{"compound": "zinc-blende Sn0.5Ge0.5", "method": "r²SCAN", "atomic volume [Å³ per atom]": 28.8}
{"compound": "NbMo", "space_group": "Pm-3m", "method": "DFT-LDA", "atomic volume [Å³ per atom]": 15.9}
{"compound": "CuSe2", "space_group": "Pnnm", "system": "-0.8% biaxial strain in the (001) plane", "method": "PET-MAD-S 1.6 (machine-learned potential)", "atomic volume [Å³ per atom]": 19.4, "experiment": "unstrained CuSe2 (Pnnm): volume 19.43 Å³/atom (diffraction)"}
{"compound": "ordered Sr0.5Ca0.5TiO3", "space_group": "P4/mmm", "method": "PET-OMat-S+D3(BJ) (machine-learned potential)", "atomic volume [Å³ per atom]": 11.8}
{"compound": "zinc-blende GeC", "method": "SCAN", "atomic volume [Å³ per atom]": 12.0}
{"compound": "ZrTiH2", "space_group": "Pmmm", "system": "+1% uniaxial strain along [010]", "method": "GGA-PBEsol", "atomic volume [Å³ per atom]": 11.2}
{"compound": "SnNF", "space_group": "F-43m", "method": "vdW-DF-C09", "atomic volume [Å³ per atom]": 12.4}
{"compound": "PdS2", "space_group": "Pbca", "method": "PBE+D3(BJ)", "atomic volume [Å³ per atom]": 18.1, "experiment": "volume 18.99 Å³/atom (diffraction)"}
{"compound": "SnReS4", "space_group": "P3m1", "system": "at 0.5 GPa", "method": "rev-vdW-DF2", "atomic volume [Å³ per atom]": 20.3}
{"compound": "Li2Nb4O11", "space_group": "C2/m", "system": "at 3 GPa", "method": "PBE+D3(BJ)", "atomic volume [Å³ per atom]": 12.6}
{"compound": "MgCd2Zn3Se6", "space_group": "P31m", "method": "r²SCAN", "atomic volume [Å³ per atom]": 25.3}
{"compound": "Ta3Ti2V2C7", "space_group": "R-3m", "system": "under biaxial strain of -0.75% in the (11-20) plane", "method": "GGA-PBEsol", "atomic volume [Å³ per atom]": 9.9}
{"compound": "VZn2Ge", "space_group": "P4/mmm", "method": "SevenNet-l3i5 (machine-learned potential)", "remark": "doubtful: it relaxed to a cell whose proportions differ from the given one's by over 8%", "atomic volume [Å³ per atom]": 14.6}
{"compound": "Mg3As2", "space_group": "Pn-3m", "method": "r2SCAN+D3(BJ)", "atomic volume [Å³ per atom]": 23.0, "experiment": "volume 22.70 Å³/atom (diffraction)"}
{"compound": "GeSb2S4", "space_group": "R3m", "system": "+1% uniaxial strain along [0001]", "method": "rVV10", "atomic volume [Å³ per atom]": 24.4}
{"compound": "Mn3AlC", "space_group": "Pm-3m", "system": "spins ferromagnetic", "method": "GGA-PBEsol", "atomic volume [Å³ per atom]": 10.6}
{"compound": "CuAuZn2Ge2", "space_group": "R3m", "method": "GGA-PBEsol", "atomic volume [Å³ per atom]": 17.0}
{"compound": "Rb2S3", "space_group": "Cmc21", "system": "-1% biaxial strain in the (100) plane", "method": "PET-OMat-S (machine-learned potential)", "atomic volume [Å³ per atom]": 31.7, "experiment": "unstrained Rb2S3 (Cmc21): volume 30.28 Å³/atom (diffraction)"}
{"compound": "LaI2", "space_group": "I4/mmm", "method": "PBE+D3", "atomic volume [Å³ per atom]": 35.8, "experiment": "volume 35.81 Å³/atom (diffraction)"}
{"compound": "Lu", "space_group": "P63/mmc", "method": "PBEsol+U", "atomic volume [Å³ per atom]": 27.6, "experiment": "volume 29.50 Å³/atom (diffraction)"}
{"compound": "Ti2PtSe2Te4", "space_group": "P3m1", "method": "rev-vdW-DF2", "atomic volume [Å³ per atom]": 25.2}
{"compound": "Rb4Pd3Ni3S8", "space_group": "C2", "system": "under biaxial strain of +1% in the (001) plane", "method": "r2SCAN+rVV10", "atomic volume [Å³ per atom]": 23.2}
{"compound": "NaLaZr2O6", "space_group": "I-42m", "system": "under biaxial strain of -1% in the (001) plane", "method": "PET-MAD-S 1.6+D3(BJ) (machine-learned potential)", "atomic volume [Å³ per atom]": 13.2}
{"compound": "ordered Sn0.25Ge0.75", "space_group": "P-4m2", "system": "under biaxial strain of +1% in the (100) plane", "method": "PET-OMAD-S (machine-learned potential)", "atomic volume [Å³ per atom]": 26.0}
{"compound": "IrMn", "space_group": "P4/mmm", "system": "under biaxial strain of +2.4% in the (001) plane", "method": "DFT-LDA", "atomic volume [Å³ per atom]": 12.6, "experiment": "unstrained IrMn (P4/mmm): volume 13.53 Å³/atom (diffraction)"}
{"compound": "LaYSc2O6", "space_group": "I-42m", "system": "under biaxial strain of +1.5% in the (110) plane", "method": "GGA-PBEsol", "atomic volume [Å³ per atom]": 12.7}
{"compound": "Ge2Si", "space_group": "Pmn21", "method": "GFN1-xTB (tight binding)", "atomic volume [Å³ per atom]": 23.5}
{"compound": "Ba7V2Al11", "space_group": "P-3m1", "method": "GGA-PBE", "atomic volume [Å³ per atom]": 27.2}
{"compound": "CoNi4Si10", "space_group": "R-3m", "system": "-1.5% uniaxial strain along [0001]", "method": "MACE-MPA-0 (machine-learned potential)", "atomic volume [Å³ per atom]": 13.3}
{"compound": "ordered Sn0.75Ge0.25O2", "space_group": "Pmm2", "method": "SevenNet-l3i5 (machine-learned potential)", "atomic volume [Å³ per atom]": 11.9}
{"compound": "cubic BaTiO3", "space_group": "Pm-3m", "method": "PET-OMAD-S+D3(BJ) (machine-learned potential)", "atomic volume [Å³ per atom]": 12.3, "experiment": "volume 13.14 Å³/atom (298 K, diffraction)"}
{"compound": "ordered Mg0.2Zn0.8O", "space_group": "R3m", "system": "under biaxial strain of -2.25% in the (0001) plane", "method": "GGA-PBE", "atomic volume [Å³ per atom]": 12.0}